{"formula": "cubic perovskite SrMnO3", "xc": "r2SCAN", "bulk modulus [GPa]": 193, "lab value": "SrMnO3 (4-layer polytype, P63/mmc): bulk modulus 115.6 GPa (powder, synchrotron XRD in diamond anvil cell)"}